Formula; Symmetry; System; Functional; Result; experimental value
rhodium(III) oxide; Pbca; -; r2SCAN; "κ_lat along the a axis at 300 K from the phonon Boltzmann equation in r2SCAN 49.86 W/(m·K); b-axis lattice thermal conductivity at 300 K from the Boltzmann transport equation with r2SCAN 41.91 W/(m·K); lattice thermal conductivity κL in the c direction at 300 K from the phonon BTE with the r2SCAN functional 31.75 W/(m·K); phonon MFP at 50% of cumulative κL at 300 K from the Boltzmann transport equation with r2SCAN 151.8 nm; Tr(κL)/3 of the isotopically pure material at 300 K (BTE, r2SCAN functional) 41.69 W/(m·K); four-phonon scattering fraction for heat-carrying modes at 300 K from the Boltzmann transport equation with r2SCAN 1.6 %"; -
Cs2KSb; F-43m; -; r²SCAN+rVV10; formation energy per atom -0.57 eV/atom; -
La2MoO6; I4_1/acd; -; r2SCAN; V/N 15.0 Å^3/atom; La2MoO6 (I-42m): volume 14.85 Å³/atom (diffraction)
lead metatantalate(10-11) slab; R-3m; -; r2SCAN; surface formation energy 1.13 J/m²; -
Ti7B10N2; R-3m; spin-orbit: if heavy; r2SCAN; "ρph(300 K) along the best-conducting direction (r2SCAN, SOC-corrected where applicable) 26.28 micro-ohm cm; maximum-to-minimum directional resistivity ratio from r2SCAN with any spin-orbit coupling correction 1.13; phonon-limited resistivity at 77 K from the Ziman formula (r2SCAN, including any spin-orbit correction) 1.34 micro-ohm cm; temperature coefficient of resistivity (TCR) due to electron-phonon scattering at 300 K 0.486 % per K; Drude relaxation time at 300 K (r2SCAN, with any spin-orbit correction) 10.7 fs; plasma frequency (r2SCAN, with any SOC correction) 4.01 eV"; -
Ba3LaTi4O12; Im-3m; -; r²SCAN+U; "shear modulus μ 108 GPa; elastic modulus (E) 271 GPa"; -
W2RhPt3; C2; -; Ziman's formula (on r²SCAN's electron-phonon coupling, with PBEsol's spin-orbit correction); relative increase in electron-phonon resistivity with temperature at 300 K in r²SCAN (spin-orbit correction included, if any) 0.358 % per K; -
Ru3IrHgSb9Te3; R3; -; a fit to the RPA's screening (on r²SCAN's bands); inverse screening radius 1.30 Å⁻¹; -
Zn3In2F8; C2/m; -; HSE06; theoretical minimum vertical gap between the valence and conduction bands 3.74 eV; -
AuBe2; I4/mmm; -; a learned potential, on a structure that the potential relaxed and DFT didn't; "volume of the MLFF-optimized structure without DFT optimization 11.06 Å^3/atom; formation energy from a machine-learning potential on its own relaxed structure without DFT relaxation -0.066 eV/atom; energy relative to competing phases from a machine-learning potential, on a geometry optimized with the potential but not with DFT 65 meV per atom"; -
Fe4CoGa2(11-20) slab; R-3m; -; r2SCAN; work function Φ 4.67 eV; -
C29H4; P-3m1; -; r²SCAN+rVV10; K0 149 GPa; -